Within hybrid DFT (HSE06), the neutral Sr vacancy (14-fold site) in Ba2Sr3In5Sn (P-6m2) (33-atom host supercell, chemical potentials taken from the elemental phases) (remark: doubtful: it includes the strain energy of another functional's geometry) is found to have a ΔEf of 1.18 eV.
Within hybrid DFT (HSE06), a Hf substitutional on Zr (site 2 of 3) in ordered Zr0.875Ti0.125N (P4/mmm) (1 of 14 replaced) is found to have an average DOS within approximately ±0.4 eV of the Fermi level of 0.280 states/eV per atom.
Cu4TiTe4 (I-42m) was studied in optB88-vdW, where its theoretical band gap equals 0.95 eV.
The (10-10) face of Sc2HfB6 (P6/mmm) (9.4 Å thick layer) was studied in r²SCAN+SOC, where its average DOS within approximately ±0.2 eV of the Fermi level equals 0.277 states/eV per atom.
A neutral Ge-on-Sn antisite in La2Cu2GeSn (P-6m2) (24-atom cell) was studied in DFT-LDA, where its average DOS within approximately ±0.4 eV of the Fermi level equals 0.528 states/eV per atom.
Within PET-OMat-S (machine-learned potential), the (010) face of WCo5Pt6 (Cmmm) (5.7 Å thick layer) is found to have a surface energy σ of 2.20 J/m².
An Al substitutional on Ge (next to 1 S and 2 Se) in Ge7S3SeTe3 (P1) (1 of 14 replaced) was studied in hybrid DFT (HSE06) (remark: doubtful: it includes the strain energy of another functional's geometry), where its substitutional energy equals -0.76 eV.
Within DFT (PBEsol), a Co substitutional on Fe (site 1 of 3) in Fe6Pt3PdNi2 (P4/mmm) (x_Co = 8.33%) is found to have an average DOS within approximately ±0.4 eV of the Fermi level of 0.818 states/eV per atom, a spin polarisation in the vicinity of the Fermi level of -46.34 %, a total spin magnetic moment of the cell of 37.66 Bohr magnetons and a maximum site-projected spin moment of 2.887 Bohr magnetons.
An Os substitutional on Fe in K2FeC4O4 (Fddd) (1 of 4 replaced) was studied in DFT (r2SCAN), where its theoretical largest gap near EF equals 3.273 eV and its theoretical ε(lowest unoccupied) − ε(highest occupied) equals 3.273 eV.
Within DFT (r2SCAN), the (100) face of HfNb2VC4 (I4/mmm) (4.4 Å thick layer) is found to have a surface energy σ of 1.64 J/m².
The (100) face of Au5Ag2 (C2/c) (12.8 Å thick layer) was studied in DFT (PBEsol), where its average DOS within approximately ±0.2 eV of the Fermi level equals 0.270 states/eV per atom.
P substituting for N (site 3 of 6) in ZrTiN2 (P4mm) (1 in 24) was studied in r²SCAN+SOC, where its substitutional energy equals 4.39 eV.
Within DFT (r2SCAN), TaCu2Al (P4/mmm) is found to have an average DOS within approximately ±0.4 eV of the Fermi level of 0.473 states/eV per atom.
The (110) face of RhNiAl2 (Fm-3m) (12.4 Å thick layer) was studied in DFT (PBEsol), where its theoretical band gap equals 0.00 eV.
Co3Si2 (P-6m2) was studied in DFT (PBEsol), where its average DOS within approximately ±0.4 eV of the Fermi level equals 1.016 states/eV per atom, its spin polarisation in the vicinity of the Fermi level equals -25.84 % and its maximum site-projected spin moment equals 0.526 Bohr magnetons.
Neutral antisite Cu on the Al sublattice (14-fold site) in IrCuAl2 (Cmme) (simulation box of 32 atoms) was studied in optB86b-vdW, where its average DOS within approximately ±0.4 eV of the Fermi level equals 0.189 states/eV per atom.
An As substitutional on Te in a sheet of Ga2S2Te (1 of 12 replaced) was studied in DFT (PBEsol), where its average DOS within approximately ±0.4 eV of the Fermi level equals 0.230 states/eV per atom.
Within hybrid DFT (HSE06), the (11-20) face of Cu3Al4 (R3m) (4.1 Å thick layer) is found to have a theoretical band gap of 0.00 eV.
The (110) face of Ca3Mg4La (P4/mmm) (8.3 Å thick layer) was studied in hybrid DFT (HSE06), where its electron work function equals 3.13 eV.
In the lab, SiO2 (P3221) shows a volume of 12.57 Å³/atom (diffraction). alpha-quartz SiO2 (P3_221) was studied in non-SCC DFTB (tight binding), where its average volume per atom equals 12.3 Å^3/atom.
Within DFT (r2SCAN), the (100) surface of KTlCu2Cl4 (I222) (11.0 Å film) is found to have an ionisation energy of 5.96 eV.
A Bi substitutional on Sn (next to 1 S and 5 Se) in VSnS2Se2 (Pm) (x_Bi = 25%) was studied in BEEF-vdW, where its average DOS within approximately ±0.4 eV of the Fermi level equals 0.512 states/eV per atom, its spin polarisation in the vicinity of the Fermi level equals 39.54 %, its total spin magnetic moment of the cell equals 2.361 Bohr magnetons and its maximum site-projected spin moment equals 0.783 Bohr magnetons.
Within SevenNet-l3i5 (machine-learned potential), the (010) face of Ag2Au2AsF (Fdd2) (7.1 Å thick layer) is found to have a surface energy σ of -0.17 J/m².
Neutral antisite Si on the Sn sublattice (next to 1 C) in Sn2Si4C3Ge3 (P1) (24-atom host supercell, chemical potentials taken from the elemental phases) was studied in PET-OMat-S (machine-learned potential), where its ΔEf equals -0.63 eV.
Within DFT (PBEsol), a P substitutional on Te in La2TeH4 (R-3m) (x_P = 25%) is found to have a total spin magnetic moment of the cell of 0.945 Bohr magnetons and a maximum site-projected spin moment of 0.467 Bohr magnetons.
Within HISS, the neutral Si vacancy in YbRu2Si2 (I4/mmm) (simulation box of 25 atoms) is found to have an average DOS within approximately ±0.4 eV of the Fermi level of 0.391 states/eV per atom.
Within AM05, the (010) face of Ga3NPAs (Imm2) (7.4 Å thick layer) (remark: doubtful: the gap is so narrow that the bands may be crossed or inverted) is found to have a theoretical band gap of 0.06 eV.
In experiments on ZnSe (P63mc), the band gap is 2.8 eV (wurtzite). Within MGGAC, wurtzite ZnSe is found to have a theoretical largest gap near EF of 2.773 eV and a theoretical ε(lowest unoccupied) − ε(highest occupied) of 2.773 eV.
Within hybrid DFT (HSE06), ordered Cd0.5Zn0.5S0.75Se0.25 (Cm) is found to have a ΔEf of -0.85 eV/atom.
A Cl substitutional on Br (site 1 of 6) in RbGaBr6 (P1) (x_Cl = 2.78%) was studied in DFT (r2SCAN), where its lattice parameter a equals 6.382 Å, its lattice parameter b equals 6.839 Å, its lattice parameter c equals 7.436 Å, its avg. dopant–NN distance equals 2.184 Å and its relative variation of the volume per atom equals -0.362 %.
The (11-20) face of BaAu3Si (R3m) (10.1 Å thick layer) was studied in hybrid DFT (HSE06) (remark: doubtful: the cells may differ in a second way, such as a distortion that only some of them made, so their differences needn't come from the stated change), where its electron work function equals 3.80 eV.
Within vdW-DF3-opt2, a Sr substitutional on Na in NaHf2N3 (P-3m1) (1 of 4 replaced) (remark: doubtful: it includes the strain energy of another functional's geometry) is found to have a substitutional energy of -0.78 eV.